Simulation summary

Q: What does HSE06 hybrid DFT give for Li4TaNb3O12 in R3?
A: The calculated band gap is 5.0 eV.
In the lab, LiNb0.75Ta0.25O3 (alloy, R3c) shows a band gap of 4.1 eV (diffuse reflectance).

Q: What does r2SCAN meta-GGA give for La5GaTi4O17 in Pnnm?
A: The density is 6.05 g/cm³, the energy above competing phases is 12 meV/atom and the cohesive energy is 6.82 eV/atom.

Q: What does DFT (PBEsol) give for Na2Sr2N in P-3m1?
A: The resistivity at 300 K is 11 μΩ cm.

Task: estimate the r²SCAN+rVV10 result for Be4Si3S10 in C222.
Answer: net magnetic moment 0.0 μB per atom

Task: estimate the HSE06+D3 result for AgGaTe2 in R3m.
Answer: net magnetic moment 0.0 μB per atom

Task: estimate the r²SCANh result for ZnTiMoO6 in P-421m (remark: without LO-TO splitting).
Answer: highest zone-center phonon frequency 903 cm⁻¹

Task: estimate the r²SCAN+rVV10 result for the (211) surface of SmBi3 in Pm-3m.
Answer: work function 4.0 eV

Q: What does r2SCAN meta-GGA give for LiNi4O5 in C2/m?
A: The shear modulus is 97 GPa and the Young's modulus is 248 GPa.